DFT results

crystal, symmetry, system, method, result, expt.
Fe6GaGe, P4/mmm, -1.5% biaxial strain in the (001) plane, DFT (PBEsol), unit-cell parameter a 3.539 Å; cell parameter along the c axis 7.331 Å; theoretical density 8.634 g/cc; mean nearest-neighbour distance 2.502 Å; min. Fe–1NN distance 2.502 Å; d_max from Fe to its first coordination shell 2.551 Å, -
cubic perovskite lanthanum gallate, -, -, DFT (PBEsol), unit-cell parameter a 3.866 Å; theoretical density 7.374 g/cc; mean nearest-neighbour distance 2.093 Å, "LaGaO3 (perovskite, Pnma): density = 7.208 g/cm³ (from unit-cell volume)"
LiCuBi2O2S2, P-4m2, -, r2SCAN+D3(BJ), unit-cell parameter a 3.872 Å; cell parameter along the c axis 8.432 Å; theoretical density 7.676 g/cc; mean nearest-neighbour distance 2.342 Å, -
YScAl4N6, Pm, +1.2% uniaxial strain along [001], DFT (PBEsol), unit-cell parameter a 5.250 Å; b-axis length 3.041 Å; cell parameter along the c axis 7.534 Å; theoretical density 4.498 g/cc; mean nearest-neighbour distance 2.096 Å; min. Al–1NN distance 2.006 Å, -
NbPt4Se8Te2, P3m1, +1.6% biaxial strain in the (0001) plane, r2SCAN+D3(BJ), unit-cell parameter a 3.792 Å; cell parameter along the c axis 27.05 Å; theoretical density 8.677 g/cc; mean nearest-neighbour distance 2.572 Å; min. Nb–1NN distance 2.644 Å; d_max from Nb to its first coordination shell 2.832 Å, -
Hf4CrN5, R-3m, -, DFT (r2SCAN), unit-cell parameter a 3.159 Å; cell parameter along the c axis 38.06 Å; theoretical density 12.66 g/cc; mean nearest-neighbour distance 2.210 Å, -
BaAl2Ti2O8, P-3, -, DFT (r2SCAN), unit-cell parameter a 5.546 Å; cell parameter along the c axis 7.990 Å; theoretical density 3.238 g/cc; mean nearest-neighbour distance 1.832 Å, -
HfAuF6, Fm-3m, -, DFT (r2SCAN), unit-cell parameter a 8.471 Å; theoretical density 5.348 g/cc; mean nearest-neighbour distance 2.019 Å, -
CaAu2GeS2Se2, C2, -2.4% biaxial strain in the (100) plane, HSE06+D3, unit-cell parameter a 10.99 Å; b-axis length 6.914 Å; cell parameter along the c axis 6.288 Å; theoretical density 6.117 g/cc; mean nearest-neighbour distance 2.366 Å; min. Au–1NN distance 2.308 Å, -
Ta4InGa, C2/m, +1% biaxial strain in the (001) plane, DFT (r2SCAN), unit-cell parameter a 9.760 Å; b-axis length 3.450 Å; cell parameter along the c axis 6.948 Å; theoretical density 13.83 g/cc; mean nearest-neighbour distance 2.829 Å; min. In–1NN distance 2.936 Å, -
KAgRuCl6, P312, -, DFT (r2SCAN), unit-cell parameter a 6.664 Å; cell parameter along the c axis 6.597 Å; theoretical density 3.015 g/cc; mean nearest-neighbour distance 2.466 Å, -
C5H9NO3S, P1, at 3 GPa, r2SCAN+D3(BJ), unit-cell parameter a 4.764 Å; b-axis length 5.439 Å; cell parameter along the c axis 6.155 Å; theoretical density 1.796 g/cc; mean nearest-neighbour distance 1.136 Å; d_max from O to its first coordination shell 1.253 Å, "C5H9NO3S (P1): a = 5.09, b = 5.884, c = 6.521 Å (295 K, X-ray diffraction, on the paper's own axes)"
ordered In0.75Ga0.25Te0.25S0.75, Pm, +0.5% biaxial strain in the (001) plane, DFT (r2SCAN), unit-cell parameter a 4.906 Å; b-axis length 4.022 Å; cell parameter along the c axis 10.67 Å; theoretical density 5.032 g/cc; mean nearest-neighbour distance 2.515 Å; min. Ga–1NN distance 2.327 Å, -
Fe3Ir2Ni5, P3m1, -, DFT (PBEsol), unit-cell parameter a 2.575 Å; cell parameter along the c axis 20.16 Å; theoretical density 12.13 g/cc; mean nearest-neighbour distance 2.475 Å; min. Ni–1NN distance 2.433 Å; d_max from Ni to its first coordination shell 2.575 Å, -
Ru6CoNi3, P4mm, -, DFT (PBEsol), unit-cell parameter a 2.598 Å; cell parameter along the c axis 18.08 Å; theoretical density 11.45 g/cc; mean nearest-neighbour distance 2.559 Å; min. Ni–1NN distance 2.555 Å; d_max from Ni to its first coordination shell 2.598 Å, -
CsEuTe2, P63/mmc, +1.2% uniaxial strain along [0001], DFT (PBEsol), unit-cell parameter a 4.575 Å; cell parameter along the c axis 17.66 Å; theoretical density 5.603 g/cc; mean nearest-neighbour distance 3.306 Å; min. Cs–1NN distance 3.778 Å; d_max from Cs to its first coordination shell 3.778 Å, -
ordered In0.5Ga0.5P, P3m1, -3% biaxial strain in the (0001) plane, DFT (r2SCAN), unit-cell parameter a 3.879 Å; cell parameter along the c axis 20.14 Å; theoretical density 4.678 g/cc; mean nearest-neighbour distance 2.396 Å; min. Ga–1NN distance 2.348 Å; d_max from Ga to its first coordination shell 2.375 Å, -
ordered Hf2Te0.5S0.5, P-6m2, P-6m2 order with 0% unlike pairs, DFT (r2SCAN), unit-cell parameter a 3.463 Å; cell parameter along the c axis 12.33 Å; theoretical density 11.32 g/cc; mean nearest-neighbour distance 2.786 Å, -
triclinic CuWO4, P-1, -, DFT (r2SCAN), unit-cell parameter a 4.691 Å; b-axis length 4.897 Å; cell parameter along the c axis 5.875 Å; theoretical density 7.742 g/cc; mean nearest-neighbour distance 1.854 Å; min. O–1NN distance 1.787 Å, "a = 4.71, b = 5.845, c = 4.888 Å (on the paper's own axes), density = 7.5 g/cm³ (298 K)"
Zr4PSe5, C2/m, +0.8% biaxial strain in the (001) plane, DFT (r2SCAN), unit-cell parameter a 16.69 Å; b-axis length 3.791 Å; cell parameter along the c axis 7.598 Å; theoretical density 5.593 g/cc; mean nearest-neighbour distance 2.655 Å; min. Se–1NN distance 2.675 Å, -
cobalt digermanide (CoGe2), Cmce, +2% uniaxial strain along [100], DFT (r2SCAN), unit-cell parameter a 11.00 Å; b-axis length 5.570 Å; cell parameter along the c axis 5.576 Å; theoretical density 7.937 g/cc; mean nearest-neighbour distance 2.453 Å; min. Co–1NN distance 2.450 Å, unstrained CoGe2 (face-centered orthorhombic): density = 7.5 g/cm³
C6H2Br2N2O, P212121, -, r2SCAN+D3(BJ), unit-cell parameter a 4.091 Å; b-axis length 6.573 Å; cell parameter along the c axis 27.14 Å; theoretical density 2.530 g/cc; mean nearest-neighbour distance 1.342 Å; min. N–1NN distance 1.317 Å, "a = 4.098, b = 6.553, c = 26.857 Å (200 K, diffraction, on the paper's own axes)"
TaTiSi4, P2/c, +0.75% biaxial strain in the (100) plane, DFT (r2SCAN), unit-cell parameter a 4.785 Å; b-axis length 8.354 Å; cell parameter along the c axis 4.954 Å; theoretical density 6.577 g/cc; mean nearest-neighbour distance 2.541 Å; min. Ta–1NN distance 2.588 Å, -
BaSr2Hg4, Immm, -, DFT (r2SCAN), unit-cell parameter a 4.313 Å; b-axis length 5.033 Å; cell parameter along the c axis 21.32 Å; theoretical density 8.003 g/cc; mean nearest-neighbour distance 3.172 Å; min. Ba–1NN distance 3.621 Å, -
β-gallium selenide, P63/mmc, +1% uniaxial strain along [11-20], HSE06+D3, unit-cell parameter a 3.763 Å; cell parameter along the c axis 16.36 Å; theoretical density 4.893 g/cc; mean nearest-neighbour distance 2.453 Å; min. Se–1NN distance 2.457 Å; d_max from Se to its first coordination shell 2.464 Å, "unstrained GaSe (hexagonal, P63/mmc): density = 5.03 g/cm³; unstrained GaSe (β (GaS type), P63/mmc): a = 3.755 Å (β assignment uncertain)"
C6H14N2, P21/c, +0.75% biaxial strain in the (001) plane, HSE06+D3, unit-cell parameter a 5.773 Å; b-axis length 10.88 Å; cell parameter along the c axis 5.447 Å; theoretical density 1.122 g/cc; mean nearest-neighbour distance 1.128 Å; min. C–1NN distance 1.091 Å, -
BaPd2Ga, R-3m, -, DFT (r2SCAN), unit-cell parameter a 4.421 Å; theoretical density 7.367 g/cc; mean nearest-neighbour distance 2.774 Å; d_max from Ba to its first coordination shell 3.786 Å, -
ZrCoGe, Pnma, -2% uniaxial strain along [010], DFT (r2SCAN), unit-cell parameter a 6.570 Å; b-axis length 3.845 Å; cell parameter along the c axis 7.237 Å; theoretical density 8.094 g/cc; mean nearest-neighbour distance 2.487 Å; min. Zr–1NN distance 2.719 Å, -
gamma-lithium phosphate, -, +2% biaxial strain in the (010) plane, DFT (r2SCAN), unit-cell parameter a 10.65 Å; b-axis length 5.993 Å; cell parameter along the c axis 5.004 Å; theoretical density 2.408 g/cc; mean nearest-neighbour distance 1.693 Å; min. O–1NN distance 1.544 Å, "Li3PO4 (Pnma): a = 10.53, b = 6.12, c = 4.93 Å (diffraction, on the paper's own axes); unstrained Li3PO4 (orthorhombic (S1_2), Pnma): density = 2.45 g/cm³"
ZrCrSb, Pnma, +0.8% uniaxial strain along [010], DFT (r2SCAN), unit-cell parameter a 6.936 Å; b-axis length 4.179 Å; cell parameter along the c axis 8.279 Å; theoretical density 7.334 g/cc; mean nearest-neighbour distance 2.775 Å; min. Cr–1NN distance 2.697 Å, -
Mo5Ni4, I4/mmm, +1% uniaxial strain along [110], DFT (r2SCAN), unit-cell parameter a 8.225 Å; cell parameter along the c axis 3.549 Å; theoretical density 9.884 g/cc; mean nearest-neighbour distance 2.575 Å; min. Ni–1NN distance 2.566 Å; d_max from Ni to its first coordination shell 2.783 Å, -
ordered YSc0.5Ga0.5N2, Pmmm, -, DFT (r2SCAN), unit-cell parameter a 3.327 Å; b-axis length 4.678 Å; cell parameter along the c axis 6.605 Å; theoretical density 5.630 g/cc; mean nearest-neighbour distance 2.332 Å, -